First-principles data

| compound | symmetry | system | method | remark | result | expt. |
|---|---|---|---|---|---|---|
| monoclinic silicon | C2/m, monoclinic | - | DFT (PBEsol) | without LO-TO splitting | maximum zone-center phonon frequency (no LO-TO splitting) 532 cm-1 | Si (diamond cubic, Fd-3m): highest zone-centre phonon 520 cm⁻¹ (single crystal, micro-Raman) |
| orthorhombic gallium aluminum arsenide (GaAlAs$_2$) | Pmm2, orthorhombic | - | DFT-LDA | - | E$_{form}$ -0.39 eV per atom | - |
| WMoRu2 | P4/mmm | - | DFT (PBEsol) | - | avg. NN distance r$_{NN}$ 2.723 Å; a-axis lattice constant 2.757 Å; unit-cell edge length c 7.611 Å; average distance from the Ru site to its 12 nearest neighbors 2.735 Å | - |
| trigonal Al$_2$BGaP$_4$ | P3m1, trigonal | - | GFN1-xTB (tight binding) | - | mean atomic volume 19.4 Å³/atom | - |
| tetragonal cesium aluminum bromide (Cs$_2$AlBr$_5$) | P4/mmm, tetragonal | - | PBEsol+D3(BJ) | - | G$_{Hill}$ 9.99 GPa; Young's modulus (Voigt–Reuss–Hill average) 25.24 GPa; elastic stiffness constant C$_{11}$ 35.91 GPa; elastic stiffness constant C$_{12}$ 1.90 GPa; elastic stiffness constant C$_{13}$ 9.74 GPa | - |
| Sn2Si2CGe3 | Amm2 | - | BLYP | doubtful: it includes the strain energy of another functional's geometry | E$_{form}$ 0.42 eV per atom | - |
| zinc-blende GaAs | F-43m | +6.75% shear strain between [001] and [110] | r2SCAN+SOC | - | elastic strain energy 19.48 meV atom⁻¹; τ 4.058 GPa | - |
| TaB4 | P63/mmc | - | HISS+SOC | - | theoretical band gap 0.00 eV | - |